DFT results

r²SCAN+rVV10 predicts that Cl4 O3 Ta2 in C2/m has a net magnetic moment μ of 0.00 Bohr magnetons per atom.

DFT-r2SCAN gives titanium tungsten boride (Ti6WB2) in Cmmm a largest atom-resolved magnetic moment of 0.59 Bohr magnetons, a saturation magnetization of 0.00 T, a magnitude of the spin polarisation of the Fermi-level density of states of 0.0 % and an energy of the lowest non-ferromagnetic order relative to the ferromagnetic state of -4 meV per magnetic atom.

rev-vdW-DF2 predicts that C2 Cl4 N4 in P-1 has a V/N of 18.9 A^3/atom.

DFT-PBE predicts that intermetallic W7Co6 in R-3m has a net magnetic moment μ of 0.00 Bohr magnetons per atom.

DFT-PBE predicts that BaZn2P2 in P-3m1 has a net magnetic moment μ of 0.00 Bohr magnetons per atom.

HSEsol predicts that cesium tin bromide in P2_12_12_1 (spin-unpolarized) has a V/N of 38.7 A^3/atom.

r²SCAN+U predicts that cadmium nickel aluminum oxide (CdNiAlO4) in C2/c has an E_f of -1.93 eV/atom.

HSEsol predicts that ordered Na0.5Li0.5AlTe2 in I-4 has an E_f of -0.80 eV/atom.

In the lab, Cs2PtI6 (Fm-3m) shows an optical gap of 1.3 eV (powder, UV-vis-NIR with integrating sphere). DFT-r2SCAN gives vacancy-ordered double perovskite cesium platinum iodide a calculated band-gap energy of 0.75 eV.

DFT-PBE predicts that intermetallic Mg2In5Bi in P4/mmm has a density of 6.52 g/cm3, a cohesive energy (E_coh) of 2.16 eV/atom and a N(EF) of 0.47 per eV per atom.

DFT-HSE06 predicts that potassium niobium oxide (KNbO2) in P6_3/mmc has an E_f of -2.15 eV/atom.

DFT-r2SCAN gives LiCa3OsO6 in R-3c a calculated band-gap energy of 1.47 eV.

DFT-r2SCAN predicts that ordered ZnTe0.2Se0.8 in I-4m2 has an E_f of -0.78 eV/atom.

r²SCAN+rVV10 gives KInBr2 in P21/m a calculated smallest direct gap of 2.79 eV.

r²SCAN+U gives cesium manganese chloride (Cs4Mn3Cl12) in Im-3m a density of 3.44 g/cm3 and a N(EF) of 0.105 per eV per atom.

In experiments on TaBr4 (phase not stated), the density is 5.77 g/cm³. r²SCAN+rVV10 predicts that TaBr4 in C2/m has a density of 5.81 g/cm3, a ΔE vs. competing phases of 3 meV atom⁻¹ and a cohesive energy (E_coh) of 3.89 eV/atom.

DFT-PBE predicts that MgScAlO4 in P2/m has an E_f of -3.09 eV/atom.

DFT-PBE predicts that strontium palladium arsenide (SrPd2As2) in I4/mmm has a net magnetic moment μ of 0.00 Bohr magnetons per atom.

DFT-r2SCAN gives H1 Hf4 Sb2 in I4/mmm an E_f of -0.49 eV/atom.

DFT-PBE gives intermetallic Cs3PdAu in Pnma a V/N of 53.9 A^3/atom.

DFT-r2SCAN predicts that calcium indium arsenide (Ca3InAs3) in Pnma has a net magnetic moment μ of 0.00 Bohr magnetons per atom.

DFT-r2SCAN gives scandium nickel rhodium boride (Sc2NiRh5B2) in P4/mbm a density of 8.81 g/cm3, a ΔE vs. competing phases of 17 meV atom⁻¹, a cohesive energy (E_coh) of 5.98 eV/atom and a N(EF) of 0.47 per eV per atom.

r²SCAN+rVV10 predicts that In1 Li1 Se6 Si2 in I-42d has a density of 4.29 g/cm3, a ΔE vs. competing phases of 32 meV atom⁻¹ and a cohesive energy (E_coh) of 3.70 eV/atom.

r²SCAN+D4 gives B4 H4 S6 in P1 a calculated smallest direct gap of 2.94 eV.